| compound | space group | case | method | result | experiment |
|---|---|---|---|---|---|
| half-Heusler MnPtSn | - | - | PET-OMATPES (a learned potential that was trained on r2SCAN), at its own relaxed structure and not DFT's | formation energy -0.61 eV/atom | - |
| scheelite-type calcium molybdate | - | - | r2SCANh | isotropic shear modulus 41.9 GPa; isotropic Young's modulus 108 GPa; isotropic Poisson's ratio 0.290; elastic constant C11 155 GPa; elastic constant C12 66.2 GPa; elastic constant C13 50.4 GPa | shear modulus 40 GPa (tetragonal, single crystal, 298 K, Hill average of single-crystal constants, adiabatic, ultrasonic pulse), Young's modulus 103 GPa, Poisson's ratio 0.29, C11 144 GPa (powellite, single crystal, 298 K), C12 64.8 GPa (single crystal, 293 K), C13 44.8 GPa (single crystal, 293 K) |
| B1 cesium fluoride | - | - | HSE06+D3 | lattice constant a 5.949 Å | a = 6.01 Å (cF8) |
| C14 YOs2 | - | - | RPBE | magnetic moment 0.00 μB/atom | - |
| α-Li2IrO3 | C2/m | - | RPBE | bulk modulus 110 GPa | bulk modulus 106 GPa (single crystal, synchrotron single-crystal XRD to 3.8 GPa) |
| orthorhombic LuFeO3 | - | - | BEEF-vdW | formation energy -2.42 eV/atom | - |
| GdIn3 | Pm-3m | - | DFT (PBE) | spin moment of Gd 7.04 μB | - |
| K2Sn2S5 | C2/c, monoclinic | - | r2SCANh | volume 26.7 Å³/atom | - |
| Li2EuGeS4 | I-42m, tetragonal | - | B3LYP | volume 21.8 Å³/atom | - |
| La4FeSb2S10 | Pbcm, orthorhombic | - | DFT-LDA | volume 20.9 Å³/atom | volume 22.43 Å³/atom (293 K, diffraction) |
| zirconium tin carbide MAX phase | - | - | r2SCAN0 | formation energy -0.93 eV/atom | - |
| BeAl2O4 | Pnma | - | SCAN | bulk modulus 240 GPa | bulk modulus 240 GPa (chrysoberyl, single crystal, 298 K, adiabatic) |
| scheelite-type lead tungstate | - | - | DFT-LDA | elastic constant C33 104 GPa; elastic constant C44 24.1 GPa; elastic constant C66 45.8 GPa | - |
| bixbyite-type thallium(III) oxide | - | - | BEEF-vdW | volume 15.9 Å³/atom | volume 14.65 Å³/atom (diffraction) |
| B19 TiPt | - | on the r2SCAN structure | RPA | cohesive energy 6.05 eV per atom | - |
| Tl4CdI6 | P4/mnc, tetragonal | on the r2SCAN+rVV10 structure | DD-RSH-CAM with spin-orbit coupling | calculated least direct gap 2.60 eV | band gap 2.8 eV (direct) |